Q: What does DFT-PBE give for NbSi5C3Ge3 (space group P3m1, trigonal) (ε_biax = +1.2% in the (0001) plane)?
A: The cell volume per atom is 16.3 Å3/atom.

Task: estimate the DFT-PBE result for LiCoF4 (space group P21/c, monoclinic) (+2% strain applied along the [100] axis) (remark: not the ground state).
Answer: cell volume per atom 11.3 Å3/atom
As measured, unstrained LiCoF4 (P21/c) has a volume of 10.61 Å³/atom (diffraction).

Q: What does PET-OMat-S (machine-learned potential) give for ordered Hf0.75Zr0.25N (space group Imm2, orthorhombic) (-2% strain applied along the [010] axis)?
A: The cell volume per atom is 11.7 Å3/atom.

Q: What does DFT (r2SCAN) give for K4SbTaO6 (space group P3, trigonal)?
A: The cell volume per atom is 17.1 Å3/atom.

Task: estimate the DFT (LDA) result for Co2Ni5Al7 (space group P2/m, monoclinic) (ε_biax = +1.2% in the (010) plane).
Answer: cell volume per atom 11.4 Å3/atom

Task: estimate the PET-MAD-S 1.6 (machine-learned potential) result for TiNbN2 (space group C2/m, monoclinic) (-0.75% strain applied along the [010] axis).
Answer: cell volume per atom 10.1 Å3/atom

Task: estimate the DFT (r2SCAN) result for Au2PdInSn4 (space group P2/m, monoclinic) (ε_biax = +0.75% in the (001) plane).
Answer: cell volume per atom 23.9 Å3/atom

Task: estimate the MEAM (force field) result for hcp elemental magnesium (external pressure of 8 GPa).
Answer: cell volume per atom 19.9 Å3/atom
Measurements on Mg (P63/mmc) at ambient pressure find a volume of 23.24 Å³/atom (diffraction).

Task: estimate the r2SCAN+D3(BJ)-ATM result for lanthanum silver oxysulfide (space group P3m1, trigonal).
Answer: cell volume per atom 21.9 Å3/atom
As measured, LaAgOS (P4/nmm) has a volume of 18.53 Å³/atom (diffraction).

Q: What does PET-OMAD-S (machine-learned potential) give for RbSn2PCl6 (space group P4/mmm, tetragonal)?
A: The cell volume per atom is 30.0 Å3/atom.

Q: What does GFN1-xTB (tight binding) give for CoNi4Si10 (space group Immm, orthorhombic)?
A: The cell volume per atom is 14.6 Å3/atom.

Task: estimate the PET-OMat-S (machine-learned potential) result for GeSi5 (space group Imm2).
Answer: cell volume per atom 20.9 Å3/atom

Q: What does SevenNet-l3i5 (machine-learned potential) give for ordered Li2TiSn0.5Si0.5O5 (space group P-4m2, tetragonal)?
A: The cell volume per atom is 11.4 Å3/atom.

Task: estimate the DFT (r2SCAN) result for trirutile cobalt(II) tantalate (spin-restricted).
Answer: cell volume per atom 10.9 Å3/atom
In experiments on CoTa2O6 (P42/mnm), the volume is 11.43 Å³/atom (diffraction).

Q: What does GFN1-xTB (tight binding) give for indium monophosphide (ε_biax = +2% in the (001) plane)?
A: The cell volume per atom is 27.1 Å3/atom.
In the lab, unstrained InP (F-43m) shows a volume of 25.27 Å³/atom (diffraction).

Task: estimate the DFT (LDA) result for GeSc2Se2Te2 (space group R-3m, rhombohedral) (external pressure of 3 GPa).
Answer: cell volume per atom 24.7 Å3/atom